Calculated properties

Formula, Symmetry, System, Functional, Remark, Volume [Å³/atom], expt.
Sr2HfFeO6, Fm-3m, -, LDA, -, 11.6, -
tetragonal perovskite barium metatitanate, -, -, rigid-ion Morse (force field), doubtful, 12.8, volume = 12.86 Å³/atom (diffraction)
anti-Ruddlesden-Popper Ba4Sb2O, I4/mmm, -, SCAN, -, 36.3, volume = 33.55 Å³/atom (diffraction)
SrNbAsO6, P312, -, SCAN, -, 13.6, -
TlInAsCl, Fmmm, -, LDA, -, 25.7, -
HfZrSe4, R-3m, -, PBE, -, 22.7, -
Ru4Ge3C, R3, -, revTPSS, -, 13.3, -
SnGeTe2, Pmn21, -, rev-vdW-DF2, -, 30.0, -
wurtzite InP, P63mc, -, PBEsol, -, 25.4, InP (F-43m): volume = 25.27 Å³/atom (diffraction)
Ta3RuC2, P63/mmc, -, AM05, -, 12.7, -
Zn3S2Te, I-4m2, -1.5% biaxial strain in the (001) plane, PBE, -, 22.7, -
GeTe (germanium(II) telluride), P63mc, -, PBEsol, -, 32.8, GeTe (Fm-3m): volume = 27.27 Å³/atom (diffraction)
hexagonal-diamond Ge, P63/mmc, -, PBEsol, -, 23.4, "Ge (Fd-3m): volume = 22.64 Å³/atom (298 K, diffraction)"
WO3, Pm-3m, -, revTPSS, -, 14.0, WO3 (P21/c): volume = 13.24 Å³/atom (diffraction)
WMo3S8, P-6m2, biaxially strained by +1% in the (0001) plane, PBE+D3(BJ), -, 17.6, -
Mg3CdZn2O6, P3m1, -0.5% uniaxial strain along [11-20], SevenNet-l3i5 (machine-learned potential), -, 13.0, -
PbSnSeTe, R3m, -, vdW-DF, -, 35.3, -
ZnGaAlO4, R3m, -, PBEsol, -, 10.3, -
NbWO4, P21/c, at 6 gigapascals, MACE-MPA-0 (machine-learned potential), -, 11.1, -
HfZrTiN3, P3m1, +0.5% uniaxial strain along [0001], SevenNet-l3i5 (machine-learned potential), -, 11.3, -
AlSbO4 (aluminium antimonate), P3121, at 1.5 gigapascals, PET-OMat-S (machine-learned potential), -, 15.4, -
hafnium indium carbide MAX phase, -, -, PBE, -, 17.8, -
GeC5Si2, Cm, +2% uniaxial strain parallel to [100], GFN1-xTB (tight binding), -, 10.0, -
Hf3Si3N8, Imm2, -, r2SCAN, -, 11.1, -
TaNbSb2, Pc, -, PBEsol, -, 20.7, -
Ru4Pd, P-3m1, -, PET-OMat-S (machine-learned potential), -, 14.1, -
WHf2SiO8, P3m1, at 4 gigapascals, optB88-vdW, -, 24.4, -
spinel ZnSc2Se4, -, -, SevenNet-0 (machine-learned potential), -, 24.4, -
Ru, Fm-3m, -, AM05, -, 13.3, Ru (P63/mmc): volume = 13.55 Å³/atom (diffraction)
GeSiO4, C2, -, rigid-ion Morse (force field), -, 17.6, -
Si4C3Ge, Amm2, +0.8% uniaxial strain along [010], PBEsol, -, 12.6, -
In3Ga2P5, R3m, -, PBEsol, -, 23.2, -